Computed values

PW91 gives Sc2Zn2CP2 (P-6m2, hexagonal) a density of states at the Fermi level of 0.197 states/eV per atom.
r²SCAN predicts that TiMoAl6 (P4/mmm) has a density of states at the Fermi level of 0.236 states/eV per atom.
LDA predicts that AsGa2AlP4 (P-4m2, tetragonal) has a density of states at the Fermi level of 0.194 states/eV per atom.
r²SCAN predicts that rutile NbO2 (P42/mnm, tetragonal) has a density of states at the Fermi level of 0.494 states/eV per atom.
PBE gives the V-Co compound VCo2 (P-3m1, trigonal) a density of states at the Fermi level of 1.490 states/eV per atom, a mean Fermi velocity of 2.432 10⁵ m/s, a spin polarisation near the Fermi level of -32.03 % and a largest spin moment on one atom of 1.033 μB.
PBEsol predicts that CoSi (Pmmn) has a density of states at the Fermi level of 0.722 states/eV per atom, a mean Fermi velocity of 2.658 10⁵ m/s, a spin polarisation near the Fermi level of 18.26 % and a largest spin moment on one atom of 0.355 μB.
PBE predicts that copper cobalt nickel phosphide (Cu3CoNi2P3) (Amm2, orthorhombic) has a density of states at the Fermi level of 0.531 states/eV per atom.
PBEsol predicts that the Fe-Co-Ni compound Fe2CoNi (P4/mmm, tetragonal) has a density of states at the Fermi level of 1.261 states/eV per atom, a mean Fermi velocity of 2.262 10⁵ m/s, a spin polarisation near the Fermi level of -77.75 % and a largest spin moment on one atom of 2.721 μB.
PBE predicts that the Ti-Ag-Cu compound Ti2AgCu (P4mm, tetragonal) (biaxial ε∥ = -0.75%, (001) plane) has a density of states at the Fermi level of 0.605 states/eV per atom, a mean Fermi velocity of 3.876 10⁵ m/s, an energy relative to the unstrained cell of 0.649 meV/atom and a mean in-plane stress, positive in tension of -0.901 GPa.
PBEsol predicts that cubic CaRuO3 has a density of states at the Fermi level of 0.528 states/eV per atom, a spin polarisation near the Fermi level of 6.76 % and a largest spin moment on one atom of 0.810 μB.
revPBE gives the Re-Pd-Ag-In compound RePdAgIn (F-43m, cubic) a density of states at the Fermi level of 0.439 states/eV per atom, a mean Fermi velocity of 5.439 10⁵ m/s, a spin polarisation near the Fermi level of 22.17 % and a largest spin moment on one atom of 2.186 μB.
r²SCAN predicts that a sheet of NbS2 (+1% biaxial strain in its plane) has a density of states at the Fermi level of 1.022 states/eV per atom, an energy relative to the unstrained cell of 2.847 meV/atom and a mean in-plane stress, positive in tension of 1.502 N/m.
LDA predicts that rock-salt TiN (Fm-3m) has a density of states at the Fermi level of 0.391 states/eV per atom and a mean Fermi velocity of 7.571 10⁵ m/s.
PBE gives the Ag-Bi compound AgBi2 (Cmcm, orthorhombic) (remark: doubtful) a density of states at the Fermi level of 0.427 states/eV per atom.
PBE predicts that the Mg-Li-Ir-In compound Mg2LiIr3In2 (P-4m2, tetragonal) has a density of states at the Fermi level of 0.264 states/eV per atom.
PBEsol gives molybdenum tungsten oxide (MoWO5) (I4mm, tetragonal) a density of states at the Fermi level of 0.402 states/eV per atom.
LDA (VWN) gives gallium arsenide (GaAs) (P63/mmc, hexagonal) a density of states at the Fermi level of 0.444 states/eV per atom and a mean Fermi velocity of 8.043 10⁵ m/s.
LDA predicts that PdNiSi (F-43m) has a density of states at the Fermi level of 0.551 states/eV per atom, a mean Fermi velocity of 7.271 10⁵ m/s, an elastic constant C11 of 207.8 GPa, an elastic constant C12 of 177.7 GPa and an elastic constant C44 of -7.69 GPa.
GFN1-xTB (tight binding) gives CSi3 (P-4m2, tetragonal) (+4.5% [100]/[001] shear strain) a density of states at the Fermi level of 0.095 states/eV per atom, an energy relative to the unstrained cell of 9.115 meV/atom and a shear stress of 4.022 GPa.
vdW-DF-cx predicts that ZnSiPAs (R3m, rhombohedral) (biaxial ε∥ = -2%, (0001) plane) has a density of states at the Fermi level of 0.306 states/eV per atom, a mean Fermi velocity of 4.609 10⁵ m/s, an energy relative to the unstrained cell of 7.382 meV/atom and a mean in-plane stress, positive in tension of -2.956 GPa.
GFN1-xTB (tight binding) gives tungsten sulfide (WS3) (Pm-3m, cubic) a density of states at the Fermi level of 0.476 states/eV per atom, a mean Fermi velocity of 2.155 10⁵ m/s and an energy relative to the P6/mmm structure of -2.15 meV/atom.
PBEsol gives tin germanide (SnGe) (I-4m2, tetragonal) (uniaxial strain ε = +2% along [110]) a density of states at the Fermi level of 0.444 states/eV per atom, a mean Fermi velocity of 12.69 10⁵ m/s, an energy relative to the unstrained cell of 3.238 meV/atom and a uniaxial stress, positive in tension of 2.180 GPa.
PBE predicts that hafnium tantalum nitride (HfTa3N4) (P4/mmm, tetragonal) (at the lattice parameters of HfZr3N4) has a density of states at the Fermi level of 0.455 states/eV per atom.
PBEsol gives barium niobium zirconium oxide (Ba2NbZrO6) (P4/mmm, tetragonal) (at the lattice parameters of Pb2NbZrO6) a density of states at the Fermi level of 0.204 states/eV per atom.
PBEsol predicts that Hf4In2BO (P-3m1, trigonal) has a density of states at the Fermi level of 0.491 states/eV per atom.
PBE gives TiTa (Cmmm) (-1% biaxial strain in the (010) plane) a density of states at the Fermi level of 1.836 states/eV per atom, a mean Fermi velocity of 3.419 10⁵ m/s, an energy relative to the unstrained cell of 2.303 meV/atom and a mean in-plane stress, positive in tension of -1.991 GPa.
revPBE predicts that Ti3Hg (Pm-3m) has a density of states at the Fermi level of 1.256 states/eV per atom.
PBE predicts that Ni (Fm-3m, cubic) has a density of states at the Fermi level of 1.690 states/eV per atom, a mean Fermi velocity of 2.962 10⁵ m/s, a spin polarisation near the Fermi level of -79.21 % and a largest spin moment on one atom of 0.673 μB. In experiments on it, the ordered moment is 0.6 μB (for Ni, reduced to saturation at 0 K).
PW91 predicts that Co4N (Pm-3m) (on the lattice of Mn4N) has a density of states at the Fermi level of 1.601 states/eV per atom, a spin polarisation near the Fermi level of -83.22 % and a largest spin moment on one atom of 1.907 μB. As measured, Co4N (Pm-3m) has an ordered moment of 1.75 μB (film, for Co, 17 K, polarised neutron reflectivity at 0.5 T).
rVV10 predicts that VS2 (P-3m1) has a density of states at the Fermi level of 0.875 states/eV per atom and a mean Fermi velocity of 2.811 10⁵ m/s.
PBEsol predicts that Cd4S3Se (R-3m) has a density of states at the Fermi level of 0.082 states/eV per atom.
PBE gives Pd2HgAg (C2/m) a density of states at the Fermi level of 0.497 states/eV per atom.